Computed values

BiPS4 in Ibca, orthorhombic
functional: r2SCAN+D3
lattice constant a: 11.045 Å
lattice constant b: 10.588 Å
lattice constant c: 19.532 Å
expt.: a = 10.601, b = 11.112, c = 19.661 Å (diffraction, on the paper's own axes)

HoPO4 in I41/amd
functional: BLYP
lattice constant a: 6.996 Å
lattice constant c: 6.091 Å
expt.: a = 6.892, c = 6.034 Å (powder X-ray diffraction)

CaC2-type KO2
functional: DFT (PBEsol)
lattice constant a: 3.857 Å
lattice constant c: 6.588 Å
expt.: a = 5.7 Å (tI6)

ClF6Na3Sn2 in R-3c, rhombohedral
functional: hybrid DFT (HSE06)
lattice constant a: 5.796 Å
lattice constant c: 44.056 Å
expt.: a = 5.741, c = 43.503 Å (296 K, X-ray diffraction)